AM05 run on CoFe (Pm-3m) finished: volume = 11 Å³ per atom; vs expt.: volume 11.66 Å³/atom (diffraction)